DFT results

- Zr2P2S (space group P63/mmc, #194): DFT-PBEsol volume 20.3 Å^3/atom
- HfSnS4 (space group R-3m, #166): DFT-PBE formation enthalpy -0.68 eV atom⁻¹
- ordered Zr0.5Hf0.5O2 (space group I-4m2, #119): DFT-PBE volume 14.4 Å^3/atom
- Al4AsPN2 (space group P-42m): PET-OMAD-S (machine-learned potential) volume 15.2 Å^3/atom
- ordered Sr0.5Ca0.5Mo0.5W0.5O4 (space group I-4, #82), biaxial ε_∥ = +3%, (001) plane: DFT-r2SCAN (remark: doubtful) electron effective mass m* 3.25 m0
- GeSn5N8 (space group Pm): PET-MAD-S 1.6 (machine-learned potential) lowest Γ-point phonon frequency excluding acoustic modes (imaginary reported as negative) -28.28 cm^-1
- ordered Sn0.5Ge0.25Si0.25 (space group R3m, #160), at a pressure of 1 GPa: GFN1-xTB (tight binding) (remark: without LO-TO splitting) highest Γ-point phonon frequency 397 cm^-1
- LiInTe2 (lithium indium telluride) (space group Fd-3m, #227): DFT-r2SCAN (remark: doubtful) DOS near E_F (about ±0.4 eV) 0.148 states/eV per atom
- Hf5ZrCN5 (space group Cm, #8): DFT-r2SCAN formation enthalpy -1.80 eV atom⁻¹
- titanium dioxide-II (space group Pbcn, #60), +1.6% [001] uniaxial strain: Buckingham (force field) strain energy 2.155 meV atom⁻¹, σ_uniaxial (tensile > 0) 4.341 GPa
- ZrGeCl6 (space group P-31m, #162): optB88-vdW (remark: without LO-TO splitting) highest Γ-point phonon frequency 336 cm^-1
- GeZrO3 (space group I4/m, #87), at a pressure of 0.5 GPa: DFT-PBEsol electron effective mass m* 0.47 m0
- B2 lead selenide: rVV10 volume 27.2 Å^3/atom; vs lab value: PbSe (Fm-3m): volume 28.45 Å³/atom (120 K, diffraction)
- Cu2CdSnO4 (space group P-3m1, #164), at a pressure of 16 GPa: DFT-PBEsol cell parameter a 3.188 angstrom, unit-cell edge length c 11.57 angstrom, mass per unit volume 6.884 g cm⁻³, mean NN distance 1.856 angstrom, shortest O–neighbor distance in the first coordination shell 1.724 angstrom, longest O bond length in the first coordination shell 1.823 angstrom
- TlGaTe2 (thallium gallium telluride) (space group I4/mcm, #140), -3% [001] uniaxial strain: MACE-MPA-0 (machine-learned potential) (remark: without LO-TO splitting) highest Γ-point phonon frequency 207 cm^-1
- body-centered cubic titanium: DFT-r2SCAN volume 17.2 Å^3/atom; vs lab value: volume 17.68 Å³/atom (298 K, diffraction)
- InGaAs2 (space group R-3m), -1.6% biaxial strain in the (0001) plane: PET-OMat-S (machine-learned potential) volume 21.4 Å^3/atom
- Cu2Co2N (space group P4/mmm, #123): DFT-PBEsol DOS near E_F (about ±0.2 eV) 1.204 states/eV per atom, spin polarization P close to the Fermi level -81.41 %, maximum atom-resolved spin moment 1.658 Bohr magnetons
- HgPbSe2 (space group P4mm, #99), at a pressure of 2 GPa: rVV10 volume 27.3 Å^3/atom
- NiCu (space group Cmmm, #65): DFT-PBE (remark: doubtful) DOS near E_F (about ±0.2 eV) 0.853 states/eV per atom
- ordered Sn0.75Si0.25O2 (space group Cmmm, #65), +3% [001] uniaxial strain: DFT-PBE volume 11.5 Å^3/atom
- Co2GePd2Si5 (space group P4mm): DFT-r2SCAN formation enthalpy -0.03 eV atom⁻¹
- Zn7S4Se3 (space group R3m, #160), biaxial ε_∥ = +1.2%, (0001) plane: MACE-MPA-0 (machine-learned potential) volume 22.1 Å^3/atom
- K2S2O4ClF (space group Pm, #6), -3% [100] uniaxial strain: DFT (LDA) calculated lowest direct band-gap energy E_dir 1.644 eV
- SiO2 (silica) (space group P6222, #180): DFT-PBE volume 14.2 Å^3/atom; vs lab value: volume 13.23 Å³/atom (diffraction)
- Ga5Sc3N8 (space group P3m1): DFT-r2SCAN calculated bandgap 2.48 eV
- Na2Pt (space group P63/mmc, #194), biaxial ε_∥ = +0.5%, (10-10) plane: MACE-MPA-0 (machine-learned potential) (remark: without LO-TO splitting) highest Γ-point phonon frequency 215 cm^-1
- NbMo3Si3Ge (space group Pm, #6): PET-OMat-S (machine-learned potential) lowest Γ-point phonon frequency excluding acoustic modes (imaginary reported as negative) 99.44 cm^-1
- NiAs-type molybdenum mononitride, biaxial ε_∥ = +1%, (0001) plane: PET-OMAD-S (machine-learned potential) strain energy 3.476 meV atom⁻¹, average in-plane normal stress (+ tensile, − compressive) 5.636 GPa
- In5AlP6 (space group P-4m2, #115): SCAN electron effective mass m* 0.10 m0
- Cd2HgZnS4 (space group Cm): DFT-PBEsol cell parameter a 25.76 angstrom, b-axis lattice constant 3.814 angstrom, unit-cell edge length c 7.127 angstrom, mass per unit volume 5.872 g cm⁻³, mean NN distance 2.419 angstrom, β (conventional cell) 90.21 degrees
- ordered In0.5Ga0.5Sb (space group Cm, #8), R3m ordering: PBE+D3 calculated bandgap 0.00 eV; vs lab value: In0.5Ga0.5Sb (alloy, F-43m): band gap 0.34 eV